monoclinic W2Mo5 [C2/m, monoclinic], -1.5% strain along the [001] axis, no transverse cell relaxation | PBEsol | mean distance to the nearest neighbour 2.684 Å | shortest distance from Mo to its first shell of neighbours 2.683 Å | longest distance from Mo to its first shell of neighbours 2.723 Å
tetragonal LaBiAl2O6 [I-42m, tetragonal] | PBEsol | mean electron mass 0.30 electron masses
orthorhombic AlB3N4 [Pmm2, orthorhombic] | GFN1-xTB (tight binding) (remark: doubtful: it relaxed to a cell whose proportions differ from the given one's by over 8%) | volume 11.5 Å³ per atom
orthorhombic WRuIr2O8 [Cmmm, orthorhombic], biaxially strained by -0.5% in the (010) plane | r2SCAN | density of states within about 0.4 eV of the Fermi level 0.335 states/eV per atom
Hf2Ti2NbN5 [Cm] | WC | density of states within about 0.2 eV of the Fermi level 0.314 states/eV per atom
SnSiC2 [P3m1], P3m1 order with 38% unlike pairs | PET-MAD-S 1.6 (machine-learned potential) | shear modulus (Hill average) 119.8 GPa | Young's modulus (Hill average) 292.1 GPa | elastic constant C11 340.4 GPa | elastic constant C12 104.1 GPa | elastic constant C13 63.61 GPa | elastic constant C33 419.2 GPa
cubic CuAlCr4S8 [F-43m, cubic], P = 12 GPa | PBEsol | density of states within about 0.4 eV of the Fermi level 0.253 states/eV per atom | spin polarisation near the Fermi level 21.73 % | largest spin moment on one atom 2.556 μB [lab value: CuAlCr4S8 (F-43m) at ambient pressure: ordered moment = 2.2 μB (for Cr, 2 K, powder neutron diffraction)]
rhombohedral Li2Cr3NbO8 [R-3m, rhombohedral], at the lattice parameters of Li2Ti3NbO8 | PBE | largest spin moment on one atom 2.813 μB
Cs6OBr4 [R-3c], -0.8% biaxial strain in the (0001) plane | PBE | volume 44.8 Å³ per atom
orthorhombic BaSnHf2O6 [Amm2, orthorhombic], +1.5% uniaxial deformation along [100] | PBE | energy relative to the unstrained cell 2.360 meV/atom | uniaxial stress, positive in tension 3.456 GPa
rhombohedral BaHfS2 [R3m, rhombohedral] | MACE-MPA-0 (machine-learned potential) | shear modulus (Hill average) 7.09 GPa | Young's modulus (Hill average) 20.31 GPa | elastic constant C11 51.43 GPa | elastic constant C12 46.53 GPa | elastic constant C13 40.56 GPa | elastic constant C33 113.0 GPa
GaAs, +2% strain along the [111] axis, no transverse cell relaxation | GW (G0W0@PBE) | calculated band gap 0.76 eV [lab value: unstrained GaAs (zincblende, F-43m): band gap = 1.4 eV]